compound; space group; system; theory; volume per atom [A^3/atom]; experimental value
SrPdN; P42/mmc; -; r2SCAN+rVV10; 18.5; -
Br17 Li10 Sc3 Te1; P2/m; -; DFT-r2SCAN; 24.9; -
lead hydroxybromide; P6_3mc; -; DFT-r2SCAN; 20.3; -
sodium scandium chromium oxide NaScCr2O8; C2/m; -; DFT-r2SCAN; 14.1; -
Au1 Ba1 F1 S1; P4_2/ncm; -; r2SCAN+rVV10; 21.8; -
AgInSe2; R-3m; -; r2SCAN+rVV10; 22.2; AgInSe2 (I-42d): volume 27.27 Å³/atom (diffraction)
Al1 Ba1 H1 Si1; P-3m1; -; r2SCAN+D3; 21.1; -
Br2 Co1 Se1 Te1; Pm; -; r2SCAN+rVV10; 25.1; -
yttrium gallium germanide Y5GaGe2; Cmcm; -; DFT-r2SCAN; 25.6; -
calcium gold silicide CaAu2Si2; I4/mmm; -; DFT-r2SCAN; 18.9; volume 18.70 Å³/atom (diffraction)
Bi1 Br1 F2; Pmmn; -; r2SCAN+rVV10; 20.5; -
C1 Fe2 Si1 Y1; Cmcm; ISPIN = 1; DFT-r2SCAN; 12.9; -